First-principles data

| crystal | space group | system | experiment | theory | remark | result |
|---|---|---|---|---|---|---|
| AlSb | F-43m | +3% [001] uniaxial strain | unstrained AlSb (zincblende, F-43m): density 4.22 g/cm³ | GGA-PBEsol | - | theoretical density 4.192 g cm⁻³; average nearest-neighbor distance ⟨dNN⟩ 2.676 Å; shortest Sb nearest-neighbour distance 2.676 Å; largest Sb–ligand distance in the first coordination shell 2.676 Å; average strain perpendicular to the loading direction -0.946 % |
| NiSnBi2O8 | C2/m | - | - | GGA-PBE | - | theoretical density 7.265 g cm⁻³; average nearest-neighbor distance ⟨dNN⟩ 1.942 Å; lattice parameter along the a axis 10.43 Å; length of lattice vector b 5.257 Å; c-axis length 6.140 Å; lattice angle β of the conventional cell 100.8 deg |
| LiBeP | P4/nmm | - | density 1.98 g/cm³ (anti-PbFCl type), a = 3.617, c = 6.032 Å | GGA-PBE | - | theoretical density 2.000 g cm⁻³; average nearest-neighbor distance ⟨dNN⟩ 2.344 Å; lattice parameter along the a axis 3.605 Å; c-axis length 5.994 Å; mean bond length between the P site and its 4 nearest neighbours 2.228 Å |
| PbSi3C4 | P3m1 | - | - | GGA-PBE | - | theoretical density 5.713 g cm⁻³; average nearest-neighbor distance ⟨dNN⟩ 1.922 Å; lattice parameter along the a axis 3.249 Å; c-axis length 10.79 Å; mean bond length between the Pb site and its 4 nearest neighbours 2.191 Å |
| half-Heusler MnPdSb | - | - | a = 6.285 Å | GGA-PBEsol | - | theoretical density 8.195 g cm⁻³; average nearest-neighbor distance ⟨dNN⟩ 2.651 Å; lattice parameter along the a axis 6.122 Å; mean bond length between the Pd site and its 8 nearest neighbours 2.651 Å |
| wurtzite GaN | P63mc | started as wurtzite | density 6.15 g/cm³ (298 K), a = 3.19, c = 5.18 Å (2H) | PBE+D3(BJ) | - | theoretical density 6.031 g cm⁻³; average nearest-neighbor distance ⟨dNN⟩ 1.954 Å; lattice parameter along the a axis 3.197 Å; c-axis length 5.209 Å; min. NN distance for Ga 1.954 Å |
| Hf3N2O3 | Cmc2_1 | - | - | GGA-PBEsol | - | theoretical density 9.194 g cm⁻³; average nearest-neighbor distance ⟨dNN⟩ 2.053 Å; lattice parameter along the a axis 3.929 Å; length of lattice vector b 10.57 Å; c-axis length 10.63 Å; mean bond length between the Hf site and its 6 nearest neighbours 2.138 Å |
| CeLaCu4 | F-43m | - | - | GGA-PBEsol | - | theoretical density 8.698 g cm⁻³; average nearest-neighbor distance ⟨dNN⟩ 2.766 Å; lattice parameter along the a axis 7.412 Å; mean bond length between the Cu site and its 6 nearest neighbours 2.620 Å |
| Sr2ZrTaO6 | P4/mmm | - | - | r²SCAN | - | theoretical density 6.574 g cm⁻³; average nearest-neighbor distance ⟨dNN⟩ 2.193 Å; lattice parameter along the a axis 5.791 Å; c-axis length 4.093 Å; mean bond length between the Sr site and its 12 nearest neighbours 2.895 Å |
| Mg3Zn5Te8 | Pm | - | - | r²SCAN | - | theoretical density 4.837 g cm⁻³; average nearest-neighbor distance ⟨dNN⟩ 2.677 Å; lattice parameter along the a axis 10.53 Å; length of lattice vector b 4.400 Å; c-axis length 10.54 Å; lattice angle β of the conventional cell 93.01 deg |
| CSiO4 | P2_1 | - | - | GGA-PBE | - | theoretical density 2.618 g cm⁻³; average nearest-neighbor distance ⟨dNN⟩ 1.420 Å; lattice parameter along the a axis 4.427 Å; length of lattice vector b 7.548 Å; c-axis length 4.527 Å; lattice angle β of the conventional cell 119.2 deg |
| TiN | P63/mmc | - | TiN (cubic (fcc), Fm-3m): density 5.4 g/cm³ | GGA-PBEsol | - | theoretical density 5.352 g cm⁻³; average nearest-neighbor distance ⟨dNN⟩ 2.119 Å; lattice parameter along the a axis 2.906 Å; c-axis length 10.50 Å; mean bond length between the Ti site and its 6 nearest neighbours 2.130 Å |
| Mo6PtAl | Pm-3 | -1.5% [110] uniaxial strain | - | GGA-PBEsol | - | theoretical density 11.04 g cm⁻³; average nearest-neighbor distance ⟨dNN⟩ 2.501 Å; shortest Mo nearest-neighbour distance 2.417 Å; largest Mo–ligand distance in the first coordination shell 3.051 Å; average strain perpendicular to the loading direction 0.475 % |
| gahnite (ZnAl2O4) | - | ε_biax = +3% in the (001) plane | unstrained ZnAl2O4 (gahnite, Fd-3m): density 4.62 g/cm³ (298 K) | GGA-PBE | - | theoretical density 4.335 g cm⁻³; average nearest-neighbor distance ⟨dNN⟩ 1.923 Å; shortest O nearest-neighbour distance 1.910 Å; largest O–ligand distance in the first coordination shell 1.999 Å; out-of-plane strain normal to (001) -3.155 % |
| TiS2 | Pa-3 | - | TiS2 (CdI2 type, P-3m1): density 3.242 g/cm³ (single crystal, measured density) | PBE+D3(BJ) | - | theoretical density 3.554 g cm⁻³; average nearest-neighbor distance ⟨dNN⟩ 2.437 Å; lattice parameter along the a axis 5.938 Å; min. NN distance for Ti 2.437 Å |
| cubic perovskite CaRuO3 | - | - | - | GGA-PBE | - | theoretical density 5.236 g cm⁻³; average nearest-neighbor distance ⟨dNN⟩ 2.119 Å; lattice parameter along the a axis 3.914 Å; mean bond length between the Ca site and its 12 nearest neighbours 2.768 Å |
| wurtzite ZnTe | P63mc | - | a = 4.27, c = 6.99 Å (diffraction); ZnTe (cubic, F-43m): density 5.636 g/cm³ (single crystal, 298 K) | GGA-PBEsol | - | theoretical density 5.766 g cm⁻³; average nearest-neighbor distance ⟨dNN⟩ 2.622 Å; lattice parameter along the a axis 4.272 Å; c-axis length 7.033 Å; mean bond length between the Zn site and its 4 nearest neighbours 2.623 Å |
| 1T-VTe2 | P-3m1 | - | a = 3.689, c = 6.405 Å (CdI2 type) | GGA-PBEsol | - | theoretical density 7.165 g cm⁻³; average nearest-neighbor distance ⟨dNN⟩ 2.666 Å; lattice parameter along the a axis 3.558 Å; c-axis length 6.471 Å; mean bond length between the V site and its 6 nearest neighbours 2.666 Å |
| Fe2HgCd | Fm-3m | - | - | GGA-PBE | not the ground state | theoretical density 10.54 g cm⁻³; average nearest-neighbor distance ⟨dNN⟩ 2.790 Å; lattice parameter along the a axis 6.443 Å; mean bond length between the Fe site and its 8 nearest neighbours 2.790 Å |
| Sn | P4/nmm | - | Sn (β (white), I41/amd): density 7290 kg/m³ (293 K) | GGA-PBEsol | - | theoretical density 7.156 g cm⁻³; average nearest-neighbor distance ⟨dNN⟩ 3.061 Å; lattice parameter along the a axis 4.211 Å; c-axis length 3.107 Å; mean bond length between the Sn site and its 6 nearest neighbours 3.076 Å |
| Cu2InAlSe4 | P-3m1 | - | - | GGA-PBE | - | theoretical density 4.880 g cm⁻³; average nearest-neighbor distance ⟨dNN⟩ 2.371 Å; lattice parameter along the a axis 3.948 Å; c-axis length 14.74 Å; average Se-site bond length (first coordination sphere) 2.485 Å |
| SrSm | R-3m | - | - | GGA-PBE | - | theoretical density 4.196 g cm⁻³; average nearest-neighbor distance ⟨dNN⟩ 4.025 Å; lattice parameter along the a axis 4.025 Å; c-axis length 20.14 Å; mean bond length between the Sr site and its 12 nearest neighbours 4.054 Å |
| LiIn2 | P-3m1 | - | - | GGA-PBEsol | - | theoretical density 5.939 g cm⁻³; average nearest-neighbor distance ⟨dNN⟩ 2.953 Å; lattice parameter along the a axis 3.274 Å; c-axis length 7.126 Å; mean bond length between the In site and its 12 nearest neighbours 3.176 Å |
| In7AlN7As | Pm | - | - | r²SCAN | - | theoretical density 6.424 g cm⁻³; average nearest-neighbor distance ⟨dNN⟩ 2.124 Å; lattice parameter along the a axis 6.236 Å; length of lattice vector b 3.522 Å; c-axis length 11.98 Å; lattice angle β of the conventional cell 99.61 deg |
| Mg3Cu2O5 | R-3m | - | - | GGA-PBEsol | - | theoretical density 4.978 g cm⁻³; average nearest-neighbor distance ⟨dNN⟩ 2.096 Å; lattice parameter along the a axis 2.992 Å; c-axis length 36.14 Å; mean bond length between the Cu site and its 6 nearest neighbours 2.122 Å |
| Co2PtPd2Ni3 | Pmm2 | - | - | GGA-PBEsol | - | theoretical density 11.96 g cm⁻³; average nearest-neighbor distance ⟨dNN⟩ 2.532 Å; lattice parameter along the a axis 3.597 Å; length of lattice vector b 3.687 Å; c-axis length 7.347 Å; mean bond length between the Co site and its 12 nearest neighbours 2.583 Å |
| HfSi2N4 | P2_1/m | - | - | r²SCAN | - | theoretical density 5.647 g cm⁻³; average nearest-neighbor distance ⟨dNN⟩ 1.775 Å; lattice parameter along the a axis 7.847 Å; length of lattice vector b 3.051 Å; c-axis length 7.900 Å; lattice angle β of the conventional cell 115.3 deg |
| Zn5S2SeTe2 | C222_1 | - | - | GGA-PBE | - | theoretical density 4.942 g cm⁻³; average nearest-neighbor distance ⟨dNN⟩ 2.478 Å; lattice parameter along the a axis 5.822 Å; length of lattice vector b 28.76 Å; c-axis length 5.822 Å |
| Sn3Al | P-6m2 | - | - | GGA-PBE | - | theoretical density 6.274 g cm⁻³; average nearest-neighbor distance ⟨dNN⟩ 3.123 Å; lattice parameter along the a axis 3.378 Å; c-axis length 10.26 Å; mean bond length between the Sn site and its 12 nearest neighbours 3.333 Å |
| IrAg2CuAl2 | P-4m2 | - | - | GGA-PBEsol | - | theoretical density 8.318 g cm⁻³; average nearest-neighbor distance ⟨dNN⟩ 2.486 Å; lattice parameter along the a axis 4.386 Å; c-axis length 5.453 Å; mean bond length between the Ag site and its 10 nearest neighbours 2.831 Å |
| Cu2GaBiSe4 | I-4 | - | - | GGA-PBEsol | - | theoretical density 6.176 g cm⁻³; average nearest-neighbor distance ⟨dNN⟩ 2.456 Å; lattice parameter along the a axis 5.780 Å; c-axis length 11.62 Å; mean bond length between the Bi site and its 4 nearest neighbours 2.820 Å |
| AgCuPdIn | F-43m | - | - | GGA-PBEsol | - | theoretical density 10.39 g cm⁻³; average nearest-neighbor distance ⟨dNN⟩ 2.731 Å; lattice parameter along the a axis 6.307 Å; mean bond length between the In site and its 8 nearest neighbours 2.731 Å |